Simulation summary

formula & space group & system & measured & theory & remark & electron affinity χ [eV] \\
\hline
Bi3SbSeTe5 & Cm & sheet, 3 layers & - & LDA & doubtful & 4.7 \\
WMoTe4 & Cm & sheet, 1 layer & - & HSE06@PBE & - & 3.2 \\
ordered GaAs0.4Sb0.6 & - & (100)-cut slab, about 8 Å thick ({110} on the underlying cubic axes) & - & HSE06 & - & 3.7 \\
trigonal Pb3S2Se(11-20) surface & P-3m1 & 4.2 Å film & - & HSE06 & - & 2.9 \\
monoclinic Ge2N2O(010) surface & Cc & 10.8 Å film & - & PBEsol & - & 4.7 \\
HgTe & F-43m & (110) surface, 4.7 Å film & HgTe (F-43m): electron affinity = 5.5 eV & HSE06 & - & 3.6 \\
Al2NP & P3m1 & (11-20) surface, 5.2 Å film & - & LAK & - & 3.6 \\
monoclinic ordered PtS0.25Se1.75 & Pm & freestanding sheet, 1 layer & - & vdW-DF-cx & doubtful & 4.4 \\
TlI & Fm-3m & (001) surface, 3.6 Å film & TlI (Cmcm): electron affinity = 3 eV & revPBE & - & 2.5 \\
orthorhombic silver copper sulfide AgCuS(010) surface & Cmcm & 6.7 Å film & - & vdW-DF-cx & - & 4.5 \\
trigonal Ga3AsSb2(11-20) surface & P3m1 & 6.4 Å film & - & PBE & - & 4.5 \\
orthorhombic Zn3O2S(100) surface & Imm2 & 3.5 Å film & - & HSE06@PBE & - & 3.5 \\
monoclinic ordered Hf0.5Ti0.5O2(100) surface & P21 & 14.8 Å film & - & HSE06 & - & 4.5 \\
rock-salt NaCl(110) surface & - & 11.9 Å film & NaCl (rock salt, Fm-3m): electron affinity = 0.5 eV (single crystal, from lowering of Na work function at Na colloids in NaCl, photoconductivity versus photoemission threshold) & PBE+D3 & - & 1.9 \\
tetragonal ordered PbS0.8Te0.2(110) surface & I4/m & 6.7 Å film & - & HSE06@PBE & - & 3.2 \\
γ-GaSe & R3m & sheet, 4 layers & GaSe (phase not stated): electron affinity = 3.35 eV & r²SCAN+D3(BJ) & doubtful & 3.9 \\
tetragonal ordered Ga0.2Al0.8As(100) surface & I-4 & 9.0 Å film & - & PBE & - & 4.2 \\
monoclinic lanthanum lutetium oxide LaLuO3(100) surface & P21/m & 11.9 Å film & - & r2SCAN & - & 1.7 \\
wurtzite InAs & P63mc & (11-20) surface, 6.4 Å film & InAs (F-43m): electron affinity = 4.9 eV & HSEsol & doubtful: the step to a band edge, which was taken from another method's bands, may not hold here & 4.1 \\
monoclinic In2Ge2O7(110) surface & - & 5.3 Å film & - & PBE & - & 5.8 \\
trigonal lanthanum yttrium oxide LaYO3(11-20) surface & P-3m1 & 3.8 Å film & - & PBE & - & 1.5 \\
monoclinic MnPS3 & C2/m & freestanding sheet, 1 layer & - & r²SCAN+rVV10 & not the ground state & 4.8 \\
monoclinic Te8S(100) surface & C2 & 7.4 Å film & - & PBEsol & - & 4.1 \\
MgSnSTe & R3m & (11-20) surface, 18.3 Å film & - & r2SCAN & - & 3.5 \\